Calculated properties

1. hexagonal Fe3Sn (space group P6_3/mmc, #194): SevenNet-l3i5 (machine-learned potential) volume 14 Å³ per atom; vs experimental value: volume = 13.98 Å³/atom (diffraction)
2. Ba5Hf4S13 (space group I4/mmm): LDA (remark: doubtful: it includes the strain energy of another functional's geometry) formation energy from the elements -2.1 eV atom⁻¹
3. rhombohedral Hf2Zr5C3N4 (space group R3m, #160), at 8 GPa: r2SCAN relative change in volume ΔV/V0 -2.931 %
4. n = 2 Ruddlesden–Popper Ba3Hf2S7, +1.2% shear strain between [110] and [001]: PBEsol effective mass of electrons 0.23 mₑ
5. orthorhombic InAlPAs (space group Pmm2, #25), -1.5% uniaxial strain along [001]: HSE06@PBE computed minimum direct band gap 1.881 eV
6. orthorhombic Fe2Ir5 (space group Immm, #71): MACE-MPA-0 (machine-learned potential) (remark: not the ground state) bulk modulus B 313 GPa
7. orthorhombic Al5N3O3 (space group Pmm2, #25): HSE06 computed band gap Eg 5.0 eV
8. tetragonal Y2MnZn4Ga3 (space group P-4m2, #115): PET-OMat-S (machine-learned potential) Voigt–Reuss–Hill shear modulus 36.94 GPa, Young's modulus (Voigt–Reuss–Hill average) 95.14 GPa, elastic tensor component C11 110.5 GPa, elastic tensor component C12 48.83 GPa, elastic tensor component C13 60.29 GPa, elastic tensor component C33 114.9 GPa
9. TaNb2MoCo8 (space group P3m1), at 10 GPa: HISS (remark: doubtful: the cell isn't fully relaxed) electronic density of states near the Fermi level (within about 0.4 eV) 0.400 states/eV per atom, spin polarization P close to the Fermi level 2.38 %, maximum local spin moment 2.171 Bohr magnetons
10. Li2HgSiSSe3 (space group Cm), Cm order with 50% unlike pairs: PET-OMat-S (machine-learned potential) E_rel (reference: Cm ordering, 67% unlike pairs) 5.226 meV atom⁻¹
11. rhombohedral CrNiF6 (space group R-3, #148), -1% biaxial strain in the (0001) plane: r2SCAN0 volume 11 Å³ per atom
12. trigonal AgAu2CuIn2 (space group P3m1, #156): LAK computed band gap Eg 0.0 eV
13. triclinic AgGaSO (space group P1, #1), P1 order with 60% unlike pairs: evGW@r2SCAN (remark: doubtful: a label or description may not fit the structure that was computed) median of the optical transition energies 7.816 eV
14. tetragonal LiHg2InSe2S2 (space group P-4, #81), +2% biaxial strain in the (001) plane, other dimensions held: rSCAN directional harmonic mean hole mass ⟨1/mh*⟩⁻¹ 0.336 mₑ
15. C8H7BrO2 (space group P-1), at 6 GPa: r2SCAN+D3(BJ) volume 8 Å³ per atom; vs experimental value: C8H7BrO2 (P-1) at ambient pressure: volume = 10.70 Å³/atom (173 K, diffraction)
16. triclinic arsenic(III) sulfide (space group P-1, #2), +1.5% uniaxial strain along [010], other dimensions held: HSE06+D3 computed band gap Eg 2.8 eV; vs experimental value: unstrained As2S3 (amorphous, glass): band gap = 2.5 eV